LuCo2As2 [I4/mmm] by SevenNet-l3i5 (machine-learned potential) (remark: without LO-TO splitting) -> ω<sub>max</sub>(Γ) 292 cm-1
LaScAl<sub>2</sub>O<sub>6</sub> [R32, #155] by SevenNet-l3i5 (machine-learned potential) (remark: without LO-TO splitting) -> ω<sub>max</sub>(Γ) 729 cm-1
Pb<sub>3</sub>In<sub>2</sub>O<sub>5</sub>Se [P4/mmm, #123] by SevenNet-0 (machine-learned potential) (remark: without LO-TO splitting) -> ω<sub>max</sub>(Γ) 606 cm-1
RbAlSbH [P6<sub>3</sub>mc, #186] by PET-OMAD-S (machine-learned potential) (remark: without LO-TO splitting) -> ω<sub>max</sub>(Γ) 1583 cm-1
C16H6Cl2N4 [P21/c] by rVV10 (remark: without LO-TO splitting) -> ω<sub>max</sub>(Γ) 3117 cm-1
Ca<sub>2</sub>GaNbO<sub>6</sub> [I4/m, #87] by GGA-PBEsol (remark: without LO-TO splitting) -> ω<sub>max</sub>(Γ) 828 cm-1
AgCu4In3 [P3m1] by MACE-MPA-0 (machine-learned potential) (remark: without LO-TO splitting) -> ω<sub>max</sub>(Γ) 200 cm-1
AuIn<sub>3</sub>As<sub>2</sub>S<sub>2</sub> [P-4m2, #115] by BEEF-vdW (remark: without LO-TO splitting) -> ω<sub>max</sub>(Γ) 259 cm-1
Co<sub>2</sub>Ni<sub>2</sub>Cu [R3m, #160] by EAM (force field) (remark: without LO-TO splitting) -> ω<sub>max</sub>(Γ) 302 cm-1
Ag<sub>5</sub>Ge [R32, #155] by GGA-PBEsol (remark: without LO-TO splitting) -> ω<sub>max</sub>(Γ) 177 cm-1
Ti2WAl2 [C2/m] by PET-OMat-S (machine-learned potential) (remark: without LO-TO splitting) -> ω<sub>max</sub>(Γ) 348 cm-1
ZrMoSi [I4/mmm, #139] by GGA-PBEsol (remark: without LO-TO splitting) -> ω<sub>max</sub>(Γ) 361 cm-1
TaCoNi<sub>2</sub>Al<sub>4</sub> [P4/mmm, #123] by PET-OMat-S (machine-learned potential) (remark: without LO-TO splitting) -> ω<sub>max</sub>(Γ) 360 cm-1
Sc<sub>2</sub>V<sub>3</sub>Rh [R-3m, #166] by HSE (remark: without LO-TO splitting) -> ω<sub>max</sub>(Γ) 276 cm-1
AgGaO<sub>2</sub> [P3m1, #156] by MACE-MPA-0 (machine-learned potential) (remark: without LO-TO splitting) -> ω<sub>max</sub>(Γ) 559 cm-1; vs measured: AgGaO2 (3-layer polytype, R-3m): highest zone-centre phonon = 674 cm⁻¹ (powder, Raman)
TiMoNi<sub>2</sub>Al<sub>4</sub> [Pmm2, #25] by GGA-PBEsol (remark: without LO-TO splitting) -> ω<sub>max</sub>(Γ) 392 cm-1
Cd<sub>4</sub>Hg<sub>3</sub>S<sub>6</sub>Se [R3m, #160] by Stillinger-Weber (force field) (remark: without LO-TO splitting) -> ω<sub>max</sub>(Γ) 376 cm-1
Sc<sub>3</sub>ZrRu<sub>4</sub> [C2/m, #12] by GGA-PBEsol (remark: without LO-TO splitting) -> ω<sub>max</sub>(Γ) 267 cm-1
hexagonal La<sub>2</sub>O<sub>2</sub>S [P-3m1, #164] by GGA-PBEsol (remark: without LO-TO splitting) -> ω<sub>max</sub>(Γ) 404 cm-1
BaAg<sub>2</sub>P<sub>2</sub> [I4/mmm, #139] by PET-OMat-S (machine-learned potential) (remark: without LO-TO splitting) -> ω<sub>max</sub>(Γ) 327 cm-1
hexagonal silver uranium fluoride Ag2UF6 [P-62m, #189] by SevenNet-0 (machine-learned potential) (remark: without LO-TO splitting) -> ω<sub>max</sub>(Γ) 382 cm-1
Bi4Sn3O12 [I4/mmm] by MACE-MPA-0+D3(BJ) (machine-learned potential) (remark: without LO-TO splitting) -> ω<sub>max</sub>(Γ) 857 cm-1
Ba<sub>3</sub>ZnAs<sub>2</sub>O [P4/mmm, #123] by SevenNet-l3i5 (machine-learned potential) (remark: without LO-TO splitting) -> ω<sub>max</sub>(Γ) 303 cm-1
KCd<sub>2</sub>BO<sub>3</sub>F<sub>2</sub> [R32, #155] by SevenNet-l3i5 (machine-learned potential) (remark: without LO-TO splitting) -> ω<sub>max</sub>(Γ) 1201 cm-1